Simulation summary

Q: What does DFT-r2SCAN give for W<sub>2</sub>TaNb (space group Cmm2, #35)?
A: The bulk modulus is 246 GPa.

Task: estimate the DFT (LDA) result for SnSi<sub>5</sub> (space group I-4m2, #119).
Answer: bulk modulus 85 GPa

Q: What does DFT-PBEsol give for OsRu<sub>3</sub>Si<sub>4</sub> (space group Im-3m, #229)?
A: The bulk modulus is 287 GPa.

Task: estimate the DFT-PBEsol result for ZnHgTe<sub>2</sub> (space group R3m, #160).
Answer: bulk modulus 45 GPa

Measurements on unstrained SrS (Fm-3m) find a bulk modulus of 58 GPa (powder).
Q: What does DFT-PBEsol give for rock salt SrS (under biaxial strain of +3.6% in the (001) plane)?
A: The bulk modulus is 40 GPa.

When YCu (Pm-3m) is measured, the bulk modulus is 70.1 GPa (single crystal, from measured single-crystal elastic constants).
Task: estimate the DFT-PBE result for YCu (space group Pm-3m).
Answer: bulk modulus 72 GPa

When unstrained SnZnP2 (chalcopyrite, I-42d) is measured, the bulk modulus is 69.4 GPa (298 K).
Task: estimate the PET-OMAD-S (machine-learned potential) result for SnZnP<sub>2</sub> (space group I-42d, #122) (at the lattice parameters of ZnSnAs<sub>2</sub>).
Answer: bulk modulus 40 GPa

Task: estimate the PET-OMAD-S (machine-learned potential) result for Ca3CdO4 (space group Pm-3m).
Answer: bulk modulus 115 GPa

Q: What does PET-OMAD-S (machine-learned potential) give for TlSbTe<sub>2</sub> (space group R-3m, #166)?
A: The bulk modulus is 34 GPa.

Task: estimate the PET-OMAD-S (machine-learned potential) result for MgZnAl4O8 (space group F-43m).
Answer: bulk modulus 190 GPa

Experimentally, unstrained AlAs (zincblende, F-43m) has a bulk modulus of 77 GPa.
Q: What does DFT-PBEsol give for zinc-blende AlAs (space group F-43m) (+0.5% uniaxial strain along [111])?
A: The bulk modulus is 71 GPa.

Q: What does DFT-PBEsol give for SrBa<sub>3</sub>Te<sub>4</sub> (space group Pm-3m, #221)?
A: The bulk modulus is 33 GPa.

Task: estimate the PET-OMAD-S (machine-learned potential) result for HgZnS<sub>2</sub> (space group P-4m2, #115).
Answer: bulk modulus 67 GPa

Task: estimate the DFT-PBEsol result for Al<sub>3</sub>Pt<sub>2</sub> (space group P-3m1, #164).
Answer: bulk modulus 167 GPa

Q: What does DFT-r2SCAN give for IrRu<sub>2</sub>Nb (space group P4/mmm, #123)?
A: The bulk modulus is 306 GPa.

Q: What does PET-OMAD-S (machine-learned potential) give for Sc4NiPd3Sb4 (space group P-43m)?
A: The bulk modulus is 103 GPa.

Task: estimate the DFT (LDA) result for Mo<sub>6</sub>SiGe (space group Pm-3, #200).
Answer: bulk modulus 272 GPa

Q: What does PET-OMat-S (machine-learned potential) give for In<sub>2</sub>BP<sub>3</sub> (space group I-4m2, #119)?
A: The bulk modulus is 79 GPa.

Task: estimate the DFT-PBE result for GaYScN<sub>3</sub> (space group P3m1, #156).
Answer: bulk modulus 185 GPa

Q: What does DFT-PBEsol give for Nb2AsP3 (space group Cm)?
A: The bulk modulus is 158 GPa.

When unstrained Mg2Si (Fm-3m) is measured, the bulk modulus is 55 GPa.
Task: estimate the DFT-PBEsol result for β-Mg<sub>2</sub>Si (+2% strain applied along the [111] axis).
Answer: bulk modulus 53 GPa

Task: estimate the DFT-r2SCAN result for TiHf<sub>2</sub>CN<sub>2</sub> (space group P-3m1, #164).
Answer: bulk modulus 266 GPa

As measured, C (diamond, Fd-3m) has a bulk modulus of 443 GPa (polycrystal, CVD diamond).
Q: What does DFT-PBEsol give for 4H-C?
A: The bulk modulus is 452 GPa.

As measured, OsB2 (Pmmn) has a bulk modulus of 365 GPa (X-ray diffraction under pressure).
Q: What does PET-OMAD-S (machine-learned potential) give for OsB2 (space group P63/mmc)?
A: The bulk modulus is 304 GPa.

Q: What does PET-MAD-S 1.6 (machine-learned potential) give for NbZr<sub>2</sub>TaN<sub>4</sub> (space group P-6m2, #187)?
A: The bulk modulus is 239 GPa.

Task: estimate the DFT-PBEsol result for AlGaN<sub>2</sub> (space group P3m1, #156) (under biaxial strain of -1.2% in the (0001) plane).
Answer: bulk modulus 211 GPa

Task: estimate the PET-OMAD-S (machine-learned potential) result for WCu (space group P4/nmm).
Answer: bulk modulus 215 GPa

Experiment gives unstrained CaS (Fm-3m) a bulk modulus of 64 GPa.
Task: estimate the DFT-PBEsol result for rock salt CaS (+2.4% strain applied along the [001] axis).
Answer: bulk modulus 57 GPa

Q: What does PET-OMAD-S (machine-learned potential) give for Hg<sub>3</sub>Zr (space group Pm-3m, #221)?
A: The bulk modulus is 102 GPa.

Q: What does PET-OMat-S (machine-learned potential) give for HfSiC<sub>2</sub> (space group R3m, #160) (remark: doubtful: the cell is unstable against strain in DFT)?
A: The bulk modulus is 159 GPa.

Q: What does PET-OMAD-S (machine-learned potential) give for TiHfN<sub>2</sub> (space group P-6m2, #187)?
A: The bulk modulus is 243 GPa.

Q: What does DFT-PBEsol give for sulvanite-type NbCu<sub>3</sub>Te<sub>4</sub>?
A: The bulk modulus is 36 GPa.